Relaxed structures from a DFT study of Cu on In's site in InP (F-43m)

They can include metastable forms and reference structures, such as a clean host or a free molecule. Learned potentials proposed many of the starting structures, and made any amorphous part.

A periodic cell (CuIn26P27, charge +1, net moment 1 μB), relaxed in HSE06:
54
Lattice="-8.8286 0 8.8286 0 8.8286 8.8286 -8.8286 8.8286 0" pbc="T T T"
In -2.922 0.031 2.916
In -5.896 2.967 2.932
In -8.839 5.947 2.916
P -4.417 4.405 4.411
P -7.348 7.351 4.421
P -10.298 10.293 4.424
In -5.914 0.032 5.904
In -2.939 2.972 5.889
In -11.776 5.893 5.882
In -5.894 5.88 5.891
In -8.823 8.829 5.891
P -4.422 7.358 7.345
P -7.372 4.376 7.359
P -10.299 7.346 7.357
P -13.234 10.293 7.358
P -7.359 10.306 7.354
P -10.294 13.261 7.361
Cu -8.835 0.047 8.821
In -14.745 5.949 8.821
In -8.831 5.879 8.825
In -2.911 5.955 8.825
In -11.767 8.829 8.833
In -5.896 8.832 8.82
In -14.752 11.731 8.835
In -8.828 11.79 8.829
P -16.276 10.126 10.212
P -10.192 16.307 10.205
P -10.296 4.375 10.285
P -7.363 7.347 10.293
P -13.236 7.352 10.309
P -10.303 10.305 10.297
P -4.421 10.294 10.29
P -13.246 13.243 10.283
P -7.362 13.262 10.295
In -17.646 11.731 11.736
In -11.766 5.88 11.763
In -5.891 5.891 11.765
In -8.836 8.833 11.76
In -14.726 8.855 11.761
In -11.776 11.791 11.768
P -10.312 7.358 13.233
P -13.247 10.303 13.237
P -7.366 10.296 13.233
P -16.2 13.243 13.24
P -10.294 13.246 13.237
P -13.247 16.188 13.238
In -8.828 5.954 14.741
In -11.76 8.869 14.724
In -8.869 11.733 14.741
In -14.716 11.79 14.71
P -13.248 13.246 16.192
P -10.21 10.136 16.271
P -16.283 16.308 16.29
In -11.742 11.733 17.62

A periodic cell (CuIn26P27), relaxed in HSE06:
54
Lattice="-8.8286 0 8.8286 0 8.8286 8.8286 -8.8286 8.8286 0" pbc="T T T"
In -2.921 0.022 2.921
In -5.892 2.963 2.935
In -8.84 5.94 2.922
In -8.814 11.718 2.908
P -4.413 4.411 4.416
P -7.345 7.354 4.424
P -10.298 10.296 4.428
In -5.909 0.023 5.906
In -2.935 2.967 5.893
In -5.893 5.874 5.897
In -8.823 8.824 5.893
P -4.419 7.36 7.348
P -7.367 4.376 7.361
P -10.296 7.346 7.361
P -13.23 10.295 7.358
P -7.357 10.305 7.361
P -10.292 13.267 7.364
Cu -8.832 0.042 8.825
In -14.739 5.941 8.821
In -8.828 5.869 8.828
In -2.912 5.948 8.833
In -11.764 8.825 8.835
In -5.891 8.826 8.826
In -14.75 11.718 8.839
In -8.825 11.79 8.831
P -16.268 10.135 10.22
P -10.197 16.306 10.215
P -10.293 4.377 10.291
P -7.361 7.346 10.297
P -13.233 7.354 10.312
P -10.296 10.306 10.299
P -4.42 10.298 10.297
P -13.244 13.24 10.286
P -7.36 13.268 10.3
In -11.761 5.873 11.764
In -5.887 5.883 11.769
In -14.723 8.849 11.763
In -8.831 8.827 11.767
In -11.772 11.784 11.772
P -10.309 7.357 13.237
P -13.244 10.305 13.242
P -7.359 10.301 13.235
P -16.199 13.241 13.241
P -10.289 13.242 13.242
P -13.243 16.187 13.243
In -8.82 5.947 14.742
In -11.755 8.863 14.728
In -8.864 11.718 14.747
In -14.714 11.785 14.714
In -11.772 14.71 14.714
P -13.243 13.243 16.198
P -10.212 10.146 16.271
P -16.271 16.306 16.287
In -11.737 11.719 17.625

A periodic cell (CuIn26P27, charge -1, net moment 1 μB), relaxed in HSE06:
54
Lattice="-8.8286 0 8.8286 0 8.8286 8.8286 -8.8286 8.8286 0" pbc="T T T"
P -4.42 4.418 4.412
P -7.36 7.36 4.394
P -10.293 10.305 4.397
In -2.955 2.938 5.876
In -5.893 5.907 5.883
In -8.828 8.831 5.871
P -4.397 7.361 7.348
P -10.311 13.234 7.346
P -7.36 4.415 7.351
P -10.306 7.361 7.351
P -13.264 10.303 7.366
P -7.355 10.304 7.35
Cu -8.824 0.008 8.831
In -8.832 5.888 8.825
In -11.789 8.829 8.829
In -5.877 8.829 8.818
In -8.836 11.777 8.825
In -11.736 14.748 8.843
In -14.773 11.749 8.869
P -16.307 10.201 10.185
P -10.177 16.256 10.172
P -10.306 4.415 10.299
P -13.267 7.364 10.301
P -7.357 7.363 10.3
P -10.311 10.301 10.303
P -4.403 10.303 10.285
P -7.356 13.234 10.301
P -13.248 13.251 10.289
In -2.883 8.83 11.704
In -14.772 8.895 11.719
In -17.617 11.75 11.718
In -8.854 14.746 11.73
In -11.777 5.906 11.764
In -8.839 8.83 11.781
In -11.786 11.788 11.782
In -5.885 11.768 11.771
In -14.708 14.725 11.778
P -13.244 10.287 13.239
P -16.194 13.251 13.239
P -10.292 13.252 13.245
P -13.245 16.223 13.241
P -10.311 7.36 13.257
P -7.371 10.305 13.253
In -14.703 11.786 14.7
In -17.643 14.747 14.745
In -11.787 14.721 14.703
In -5.956 8.829 14.773
In -11.722 8.897 14.763
In -8.88 11.744 14.764
P -13.244 13.251 16.196
P -10.18 10.192 16.303
P -16.319 16.255 16.306
In -11.72 11.743 17.608
In -14.759 14.75 17.634

A periodic cell (CuIn26P27, charge -2), relaxed in HSE06 with forces of up to 0.17 eV/Å left:
54
Lattice="-8.8286 0 8.8286 0 8.8286 8.8286 -8.8286 8.8286 0" pbc="T T T"
P -4.415 4.426 4.413
P -7.359 7.359 4.391
P -10.305 10.307 4.401
In -2.937 2.955 5.89
In -5.893 5.91 5.888
In -8.83 8.832 5.866
P -7.351 4.402 7.352
P -10.301 7.351 7.354
P -4.394 7.358 7.359
P -13.253 10.306 7.352
P -7.355 10.299 7.355
P -10.298 13.264 7.358
In -8.829 5.869 8.829
In -11.788 8.832 8.827
In -5.869 8.833 8.83
In -8.829 11.791 8.828
Cu -8.823 17.629 8.834
In -14.774 11.717 8.879
In -11.721 14.772 8.889
P -16.33 10.174 10.153
P -10.195 16.312 10.19
P -10.305 4.401 10.307
P -13.264 7.36 10.298
P -7.354 7.351 10.303
P -10.301 10.3 10.303
P -4.402 10.306 10.307
P -13.245 13.232 10.285
P -7.359 13.266 10.299
In -14.781 8.902 11.704
In -17.605 11.717 11.71
In -8.894 14.773 11.718
In -11.727 17.613 11.725
In -11.767 5.911 11.766
In -8.827 8.832 11.79
In -11.787 11.78 11.79
In -5.895 11.783 11.764
In -14.706 14.696 11.78
P -13.239 10.267 13.246
P -16.201 13.233 13.241
P -10.279 13.23 13.249
P -13.241 16.185 13.244
P -10.298 7.359 13.266
P -7.352 10.305 13.257
In -14.696 11.779 14.698
In -11.779 14.693 14.705
In -11.702 8.899 14.786
In -8.881 11.712 14.78
In -17.595 14.773 14.767
In -14.759 17.613 14.759
P -13.236 13.23 16.206
P -10.147 10.163 16.341
P -16.293 16.313 16.294
In -11.708 11.712 17.606
In -14.766 14.772 17.593

A periodic cell (CuIn26P27), relaxed in HSE06 with forces of up to 0.16 eV/Å left:
54
Lattice="-8.8286 0 8.8286 0 8.8286 8.8286 -8.8286 8.8286 0" pbc="T T T"
In -2.875 0.014 2.879
In -5.88 2.938 2.947
P -4.415 4.407 4.413
P -7.348 7.353 4.398
P -10.279 10.297 4.4
In -5.955 0.014 5.948
In -2.953 2.939 5.877
In -11.776 5.898 5.883
In -5.885 5.903 5.884
In -8.816 8.825 5.877
P -4.396 7.354 7.349
P -10.306 13.219 7.349
P -7.358 4.404 7.357
P -10.299 7.361 7.359
P -13.261 10.294 7.378
P -7.35 10.297 7.352
In -8.829 5.888 8.829
Cu -17.648 8.83 8.836
In -11.782 8.825 8.84
In -5.876 8.826 8.816
In -8.829 11.769 8.828
In -11.729 14.75 8.836
In -14.768 11.757 8.875
P -16.319 10.167 10.172
P -10.155 16.255 10.161
P -10.299 4.404 10.302
P -13.263 7.355 10.308
P -7.357 7.36 10.299
P -10.306 10.297 10.306
P -4.395 10.294 10.28
P -13.239 13.248 10.3
P -7.352 13.222 10.306
In -14.766 8.894 11.724
In -17.607 11.759 11.723
In -8.841 14.746 11.736
In -11.775 5.904 11.769
In -5.88 5.902 11.775
In -8.842 8.825 11.779
In -11.784 11.779 11.784
P -13.239 10.278 13.246
P -16.181 13.248 13.247
P -10.298 13.246 13.243
P -13.241 16.211 13.245
P -10.31 7.352 13.258
P -7.378 10.296 13.257
In -14.698 11.778 14.705
In -17.648 14.747 14.748
In -11.716 8.893 14.766
In -8.88 11.753 14.768
P -13.241 13.247 16.191
P -10.157 10.155 16.323
P -16.332 16.255 16.323
In -11.713 11.751 17.609
In -14.757 14.749 17.646

A periodic cell (CuIn26P27, charge +2, net moment 2 μB), relaxed in HSE06 with forces of up to 0.12 eV/Å left:
54
Lattice="-8.8286 0 8.8286 0 8.8286 8.8286 -8.8286 8.8286 0" pbc="T T T"
In -2.82 2.897 0.213
In -6.191 8.776 2.641
In -5.859 2.894 2.97
In -11.705 8.762 2.962
P -7.465 7.357 4.323
P -4.431 4.438 4.397
P -10.312 10.323 4.394
In -3.378 8.607 5.452
In -5.901 5.975 5.795
In -2.964 2.962 5.862
In -14.694 8.761 5.949
In -8.868 8.842 5.861
In -5.921 11.749 5.872
In -8.852 14.738 5.936
In -8.619 2.894 6.013
P -10.323 7.363 7.334
P -13.262 10.323 7.342
P -7.383 10.283 7.331
P -10.313 13.219 7.344
P -7.311 4.573 7.353
P -4.419 7.389 7.356
P -9.326 1.628 8.336
In -5.826 3.081 8.75
In -8.818 6.003 8.841
In -11.797 8.842 8.787
In -5.902 8.88 8.818
In -8.846 11.749 8.811
In -5.862 14.545 8.783
In -11.719 14.738 8.806
Cu -8.631 17.226 9.024
P -16.567 10.585 9.913
P -13.337 7.361 10.192
P -10.307 4.575 10.347
P -7.33 7.409 10.329
P -4.369 10.218 10.345
P -10.327 10.282 10.274
P -7.345 13.141 10.312
P -13.219 13.289 10.308
P -10.215 16.118 10.292
In -11.784 11.748 11.738
In -8.905 3.082 11.827
In -5.874 5.923 11.782
In -11.864 5.977 11.755
In -8.84 8.88 11.756
In -8.875 14.543 11.797
P -13.515 10.302 12.971
P -10.303 7.39 13.239
P -7.312 10.218 13.288
P -16.178 13.291 13.265
P -13.184 16.109 13.299
P -10.281 13.037 13.361
In -11.73 14.608 14.756
P -13.126 13.038 16.204
P -16.194 16.118 16.267

A periodic cell (CuIn26P27, charge +2), relaxed in DD-RSH-CAM:
54
Lattice="-8.8286 0 8.8286 0 8.8286 8.8286 -8.8286 8.8286 0" pbc="T T T"
In -2.952 0.028 2.95
In -5.902 2.992 2.928
In -2.931 5.865 2.935
In -8.835 5.97 2.924
In -8.832 11.708 2.917
P -4.412 4.405 4.418
P -7.346 7.353 4.441
P -10.306 10.29 4.442
In -5.879 0.027 5.876
In -2.926 2.99 5.901
In -11.765 5.877 5.892
In -5.897 5.865 5.896
In -8.826 8.832 5.907
In -5.897 11.79 5.895
P -4.44 7.357 7.347
P -7.374 4.357 7.368
P -10.295 7.332 7.362
P -13.214 10.288 7.351
P -7.363 10.307 7.365
P -10.283 13.289 7.373
Cu -8.826 0.036 8.829
In -8.829 5.87 8.829
In -14.734 5.97 8.826
In -2.918 5.976 8.822
In -11.749 8.833 8.831
In -5.905 8.834 8.83
In -14.74 11.709 8.819
In -2.923 11.71 8.819
In -8.825 11.805 8.832
P -16.246 10.094 10.241
P -10.221 16.343 10.234
P -10.288 4.357 10.285
P -7.363 7.334 10.295
P -13.213 7.352 10.31
P -10.291 10.308 10.294
P -4.439 10.291 10.308
P -13.242 13.232 10.281
P -7.368 13.29 10.289
In -5.896 5.877 11.759
In -14.698 8.832 11.787
In -8.827 8.834 11.754
In -11.761 11.79 11.76
P -10.31 7.358 13.22
P -13.242 10.315 13.242
P -7.349 10.293 13.22
P -16.203 13.232 13.243
P -10.284 13.232 13.239
P -13.244 16.152 13.241
In -8.828 5.975 14.736
In -11.776 8.852 14.711
In -8.845 11.708 14.736
P -13.244 13.231 16.201
P -10.226 10.101 16.262
P -16.25 16.34 16.264

A periodic cell (CuIn26P27, charge +2), relaxed in DD-RSH-CAM:
54
Lattice="-8.8286 0 8.8286 0 8.8286 8.8286 -8.8286 8.8286 0" pbc="T T T"
In -2.945 0.018 2.94
In -5.901 2.986 2.93
In -8.854 5.956 2.923
In -8.81 11.723 2.918
P -4.412 4.406 4.418
P -7.352 7.349 4.431
P -10.303 10.291 4.433
In -5.887 0.017 5.884
In -2.928 2.983 5.899
In -11.769 5.884 5.888
In -5.898 5.875 5.896
In -8.828 8.837 5.9
P -7.365 4.363 7.363
P -10.294 7.332 7.362
P -4.432 7.349 7.353
P -13.223 10.292 7.354
P -7.36 10.304 7.361
P -10.288 13.279 7.369
Cu -8.828 0.04 8.826
In -8.829 5.866 8.83
In -14.734 5.956 8.805
In -2.921 5.958 8.847
In -11.756 8.837 8.829
In -5.898 8.838 8.83
In -14.738 11.724 8.843
In -2.923 11.725 8.806
In -8.826 11.806 8.831
P -10.294 4.363 10.294
P -13.222 7.348 10.304
P -7.363 7.336 10.296
P -16.233 10.163 10.252
P -10.294 10.304 10.297
P -4.433 10.294 10.307
P -13.244 13.229 10.284
P -7.365 13.28 10.291
P -10.25 16.29 10.255
In -11.76 5.875 11.762
In -5.891 5.882 11.765
In -14.71 8.84 11.773
In -8.828 8.838 11.762
In -11.768 11.791 11.77
P -10.304 7.349 13.228
P -13.24 10.294 13.244
P -7.35 10.295 13.227
P -16.2 13.229 13.241
P -10.283 13.23 13.245
P -13.243 16.166 13.242
In -8.804 5.957 14.734
In -11.769 8.844 14.718
In -8.856 11.723 14.737
In -14.716 11.792 14.717
P -10.246 10.165 16.243
P -13.239 13.23 16.201
P -16.23 16.29 16.238

A periodic cell (CuIn26P27, charge +1, net moment 1 μB), relaxed in DD-RSH-CAM:
54
Lattice="-8.8286 0 8.8286 0 8.8286 8.8286 -8.8286 8.8286 0" pbc="T T T"
In -2.934 0.018 2.927
In -8.865 5.953 2.914
P -4.418 4.403 4.41
P -7.351 7.346 4.42
P -10.307 10.297 4.423
In -5.901 0.018 5.894
In -2.928 2.986 5.898
In -11.776 5.893 5.882
In -5.901 5.878 5.896
In -8.827 8.837 5.883
P -4.425 7.348 7.346
P -13.231 10.298 7.348
P -7.37 4.367 7.362
P -10.3 7.347 7.357
P -7.359 10.301 7.352
P -10.287 13.276 7.368
Cu -8.827 0.034 8.829
In -8.832 5.878 8.824
In -14.743 5.954 8.795
In -11.774 8.837 8.83
In -5.889 8.839 8.821
In -8.83 11.793 8.827
In -2.92 5.953 8.855
In -14.746 11.733 8.857
P -16.247 10.174 10.237
P -10.249 16.284 10.242
P -10.294 4.367 10.286
P -13.234 7.345 10.307
P -7.363 7.347 10.293
P -10.304 10.301 10.298
P -4.426 10.299 10.3
P -13.248 13.235 10.285
P -7.372 13.277 10.285
In -17.626 11.734 11.739
In -11.759 5.877 11.757
In -5.887 5.894 11.768
In -8.836 8.839 11.767
In -14.726 8.852 11.759
In -11.779 11.791 11.773
In -5.907 11.811 11.751
P -10.311 7.349 13.233
P -13.246 10.288 13.238
P -7.358 10.299 13.231
P -16.199 13.235 13.238
P -10.29 13.238 13.241
P -13.245 16.185 13.241
In -8.799 5.953 14.735
In -11.765 8.857 14.721
In -8.871 11.734 14.74
In -14.711 11.791 14.706
P -10.24 10.173 16.245
P -13.245 13.238 16.196
P -16.243 16.284 16.237
In -11.746 11.734 17.616

A periodic cell (CuIn26P27), relaxed in DD-RSH-CAM:
54
Lattice="-8.8286 0 8.8286 0 8.8286 8.8286 -8.8286 8.8286 0" pbc="T T T"
In -2.933 0.007 2.931
In -5.903 2.978 2.927
In -8.864 5.946 2.92
P -4.414 4.41 4.415
P -7.349 7.35 4.422
P -10.306 10.298 4.427
In -5.897 0.008 5.896
In -2.925 2.98 5.901
In -5.898 5.876 5.899
In -8.826 8.831 5.886
P -4.42 7.352 7.35
P -13.228 10.299 7.35
P -7.365 4.371 7.363
P -10.297 7.347 7.36
P -7.357 10.301 7.359
P -10.285 13.28 7.37
Cu -8.824 0.015 8.833
In -14.738 5.945 8.796
In -8.829 5.871 8.827
In -11.77 8.832 8.832
In -5.886 8.832 8.826
In -8.827 11.792 8.829
In -2.92 5.946 8.862
In -14.744 11.723 8.857
P -16.247 10.179 10.237
P -10.249 16.284 10.248
P -10.292 4.372 10.293
P -13.233 7.349 10.308
P -7.361 7.347 10.298
P -10.297 10.302 10.3
P -4.424 10.301 10.306
P -13.246 13.232 10.287
P -7.369 13.28 10.29
In -17.626 11.723 11.741
In -11.757 5.875 11.761
In -14.725 8.849 11.759
In -8.831 8.833 11.772
In -11.775 11.783 11.777
In -14.713 14.713 11.772
P -10.306 7.351 13.238
P -13.243 10.289 13.243
P -7.351 10.302 13.234
P -16.197 13.233 13.239
P -10.285 13.235 13.246
P -13.241 16.183 13.245
In -8.792 5.946 14.737
In -11.758 8.854 14.727
In -8.865 11.723 14.745
In -14.709 11.784 14.711
In -11.772 14.71 14.714
P -13.239 13.235 16.201
P -16.235 16.284 16.239
P -10.235 10.179 16.253
In -11.741 11.724 17.623

A periodic cell (CuIn26P27, charge -1, net moment 1 μB), relaxed in DD-RSH-CAM with forces of up to 0.12 eV/Å left:
54
Lattice="-8.8286 0 8.8286 0 8.8286 8.8286 -8.8286 8.8286 0" pbc="T T T"
P -4.419 4.422 4.411
P -7.358 7.362 4.393
P -10.298 10.308 4.394
In -2.954 2.935 5.878
In -5.892 5.907 5.884
In -8.83 8.836 5.868
P -7.358 4.416 7.349
P -4.396 7.362 7.348
P -10.312 13.24 7.346
P -10.305 7.363 7.352
P -13.268 10.306 7.361
P -7.358 10.302 7.353
In -8.833 5.888 8.825
In -11.791 8.835 8.827
In -5.874 8.834 8.821
In -8.835 11.781 8.825
In -11.741 14.745 8.847
Cu -8.824 17.64 8.831
In -5.928 2.931 8.861
P -16.274 10.244 10.218
P -10.216 16.244 10.212
P -10.308 4.416 10.3
P -13.269 7.365 10.301
P -7.359 7.365 10.299
P -10.307 10.3 10.301
P -4.398 10.306 10.29
P -13.241 13.249 10.289
P -7.355 13.24 10.303
In -14.761 8.883 11.73
In -17.627 11.761 11.734
In -8.856 14.743 11.736
In -11.728 17.634 11.721
In -11.778 5.906 11.764
In -8.837 8.834 11.784
In -11.783 11.782 11.778
In -5.886 11.764 11.77
In -14.71 14.718 11.776
P -13.245 10.285 13.24
P -16.195 13.249 13.246
P -10.293 13.25 13.237
P -13.246 16.208 13.241
P -10.312 7.361 13.259
P -7.367 10.308 13.257
In -14.707 11.78 14.703
In -8.87 11.756 14.747
In -17.641 14.743 14.74
In -11.785 14.716 14.704
In -11.732 8.884 14.752
In -14.767 17.634 14.756
P -13.251 13.249 16.195
P -10.214 10.235 16.269
P -16.279 16.243 16.265
In -11.736 11.754 17.616
In -14.754 14.745 17.63

A periodic cell (CuIn26P27, charge -2), relaxed in DD-RSH-CAM:
54
Lattice="-8.8286 0 8.8286 0 8.8286 8.8286 -8.8286 8.8286 0" pbc="T T T"
P -4.415 4.424 4.415
P -7.363 7.362 4.392
P -10.307 10.304 4.402
In -2.934 2.956 5.892
In -5.892 5.912 5.886
In -8.832 8.833 5.87
P -13.252 10.305 7.349
P -7.349 4.406 7.351
P -10.303 7.352 7.355
P -4.395 7.358 7.362
P -7.354 10.301 7.356
P -10.297 13.268 7.36
In -8.828 5.873 8.828
In -11.786 8.834 8.825
In -5.871 8.832 8.831
In -8.829 11.791 8.828
Cu -8.824 17.63 8.833
In -14.769 11.72 8.875
In -11.728 14.765 8.891
P -16.309 10.194 10.175
P -10.214 16.288 10.21
P -10.305 4.408 10.307
P -13.262 7.36 10.294
P -7.354 7.351 10.306
P -10.3 10.301 10.303
P -4.405 10.304 10.309
P -13.249 13.23 10.284
P -7.361 13.268 10.296
In -14.774 8.898 11.709
In -17.61 11.72 11.714
In -8.895 14.766 11.724
In -11.731 17.61 11.728
In -11.77 5.911 11.767
In -8.826 8.833 11.789
In -11.785 11.78 11.789
In -5.897 11.786 11.762
In -14.704 14.699 11.782
P -13.24 10.269 13.246
P -16.202 13.231 13.236
P -13.241 16.192 13.245
P -10.294 7.358 13.264
P -7.347 10.304 13.256
P -10.278 13.229 13.253
In -14.697 11.781 14.7
In -11.78 14.696 14.705
In -11.707 8.895 14.778
In -8.877 11.715 14.775
In -17.593 14.765 14.76
In -14.755 17.61 14.757
P -13.232 13.229 16.208
P -10.17 10.185 16.319
P -16.273 16.289 16.274
In -11.712 11.716 17.611
In -14.759 14.765 17.592

A periodic cell (CuIn26P27), relaxed in DD-RSH-CAM:
54
Lattice="-8.8286 0 8.8286 0 8.8286 8.8286 -8.8286 8.8286 0" pbc="T T T"
Cu -8.82 8.819 0.007
In -2.876 0.017 2.878
P -4.416 4.398 4.414
P -7.351 7.355 4.401
P -10.281 10.297 4.399
In -5.954 0.017 5.949
In -2.949 2.936 5.881
In -11.78 5.904 5.88
In -5.883 5.902 5.881
In -8.82 8.826 5.878
P -4.398 7.355 7.349
P -7.345 10.298 7.348
P -7.354 4.408 7.354
P -10.3 7.358 7.358
P -13.262 10.296 7.375
P -10.305 13.221 7.352
In -8.828 5.887 8.829
In -11.783 8.826 8.836
In -5.875 8.825 8.82
In -8.829 11.764 8.827
In -11.736 14.744 8.835
In -14.768 11.757 8.877
P -16.303 10.185 10.188
P -10.179 16.228 10.186
P -10.301 4.409 10.304
P -13.261 7.356 10.305
P -7.356 7.359 10.302
P -10.311 10.298 10.309
P -4.397 10.296 10.283
P -13.245 13.249 10.297
P -7.355 13.223 10.302
In -14.763 8.896 11.726
In -17.606 11.759 11.722
In -8.84 14.739 11.744
In -11.779 5.902 11.772
In -5.875 5.908 11.779
In -8.838 8.826 11.78
In -11.784 11.785 11.786
In -5.883 11.765 11.772
P -13.239 10.28 13.247
P -16.184 13.249 13.239
P -13.24 16.226 13.245
P -10.308 7.352 13.254
P -7.374 10.298 13.257
P -10.296 13.247 13.251
In -14.698 11.786 14.704
In -17.649 14.74 14.741
In -11.717 8.894 14.763
In -8.879 11.752 14.769
P -13.234 13.247 16.194
P -10.173 10.174 16.307
P -16.308 16.228 16.298
In -11.713 11.751 17.61
In -14.75 14.743 17.646

A periodic cell (CuIn26P27), relaxed in DD-RSH-CAM:
54
Lattice="-8.8286 0 8.8286 0 8.8286 8.8286 -8.8286 8.8286 0" pbc="T T T"
Cu -8.821 8.815 0.006
P -4.415 4.403 4.414
P -7.351 7.354 4.404
P -10.291 10.298 4.399
In -2.948 2.934 5.884
In -5.884 5.901 5.885
In -8.825 8.835 5.876
P -7.354 4.408 7.354
P -10.301 7.356 7.357
P -4.398 7.354 7.352
P -13.264 10.297 7.366
P -7.347 10.294 7.351
P -10.304 13.225 7.353
In -8.828 5.888 8.828
In -11.785 8.835 8.832
In -5.872 8.834 8.824
In -8.829 11.77 8.828
In -11.737 14.745 8.843
In -14.75 11.763 8.864
P -16.266 10.233 10.227
P -10.206 16.231 10.213
P -10.302 4.41 10.304
P -13.259 7.355 10.304
P -7.355 7.357 10.303
P -10.308 10.295 10.307
P -4.394 10.296 10.292
P -13.236 13.245 10.293
P -7.354 13.226 10.303
In -14.752 8.876 11.737
In -17.624 11.767 11.74
In -8.843 14.741 11.743
In -11.72 17.641 11.723
In -11.777 5.9 11.77
In -8.834 8.835 11.783
In -11.782 11.782 11.783
In -5.883 11.763 11.771
In -14.705 14.724 11.778
P -13.241 10.276 13.246
P -16.189 13.245 13.248
P -10.293 13.244 13.241
P -13.241 16.206 13.244
P -10.306 7.352 13.253
P -7.364 10.298 13.259
In -14.701 11.782 14.705
In -8.863 11.762 14.748
In -17.645 14.74 14.741
In -11.78 14.723 14.708
In -11.73 8.875 14.751
In -14.765 17.64 14.762
P -13.244 13.243 16.196
P -10.213 10.225 16.268
P -16.28 16.229 16.271
In -11.732 11.759 17.622
In -14.749 14.744 17.64

A periodic cell (CuIn26P27, charge +2, net moment 2 μB), relaxed in DD-RSH-CAM with forces of up to 0.11 eV/Å left:
54
Lattice="-8.8286 0 8.8286 0 8.8286 8.8286 -8.8286 8.8286 0" pbc="T T T"
In -2.714 2.868 0.195
In -5.87 2.941 2.959
In -11.75 8.787 2.974
P -7.459 7.387 4.315
P -4.432 4.468 4.397
P -10.315 10.344 4.379
In -3.358 8.594 5.472
In -5.903 6.009 5.793
In -8.872 8.872 5.849
In -2.974 2.975 5.853
In -11.72 5.799 5.936
In -14.682 8.786 5.905
In -5.874 11.744 5.889
In -8.819 14.697 5.897
In -8.637 2.865 6.119
P -10.317 7.386 7.341
P -13.277 10.343 7.339
P -7.374 10.288 7.336
P -10.318 13.228 7.34
P -7.304 4.608 7.354
P -4.412 7.388 7.382
P -9.312 1.483 8.352
Cu -8.92 16.914 8.735
In -5.854 3.096 8.764
In -11.807 8.872 8.785
In -5.888 8.9 8.837
In -8.848 11.764 8.809
In -5.821 14.553 8.772
In -11.76 14.697 8.84
In -8.805 6.031 8.853
P -16.558 10.59 9.924
P -13.343 7.389 10.198
P -7.308 7.419 10.35
P -10.32 10.287 10.283
P -4.366 10.27 10.339
P -13.23 13.246 10.339
P -7.358 13.178 10.299
P -10.305 4.61 10.354
P -10.309 16.081 10.374
In -15.073 8.832 11.414
In -8.891 3.097 11.799
In -11.866 6.011 11.754
In -8.82 8.899 11.771
In -11.766 11.743 11.782
In -8.885 14.552 11.837
In -14.686 14.754 11.8
P -13.508 10.274 12.976
P -10.277 7.39 13.246
P -7.318 10.27 13.291
P -16.147 13.248 13.256
P -13.176 16.123 13.307
P -10.26 13.015 13.41
P -13.076 13.016 16.225
P -16.111 16.081 16.174
